BaZrN2 (P4/nmm): theory against experiment

Band gap. Calculations give 1.91 eV with TASK, 1.29 eV with MS-B86bl, 1.08 eV with DFT-PBE, 0.94 eV with WC, 2.07 eV with DFT-HSE06, 0.97 eV with DFT (LDA), 1.66 eV with MGGAC, 2.02 eV with GW (G₀W₀@r2SCAN), 2.35 eV with DSH, 2.56 eV with GLLB-SC, 2.56 eV with QSGW with the vertex, 0.93 eV with DFT-PBEsol, 1.48 eV with HLE17 and 1.47 eV with DFT-r2SCAN. Experiment gives 1.97 eV (polycrystal, optical absorption edge).

Direct gap. Calculations give 2.25 eV with DD-r2SCANH, 2.07 eV with DFT-HSE06, 0.95 eV with WC, 1.99 eV with HSEsol, 0.94 eV with DFT-PBEsol, 2.03 eV with GW (G₀W₀@r2SCAN), 0.97 eV with DFT (LDA), 1.29 eV with MS-B86bl, 1.08 eV with DFT-PBE, 2.10 eV with r2SCANh, 1.67 eV with MGGAC, 2.60 eV with B3LYP, 1.47 eV with DFT-r2SCAN and 1.88 eV with TASK. In the lab it is 1.99 eV (smallest direct gap, 298 K, diffuse reflectance).

Lattice constant a. Calculations give 4.15 Å with DFT-HSE06 and 4.17 Å with DFT-r2SCAN. Measurements give 4.161 Å (powder, diffraction).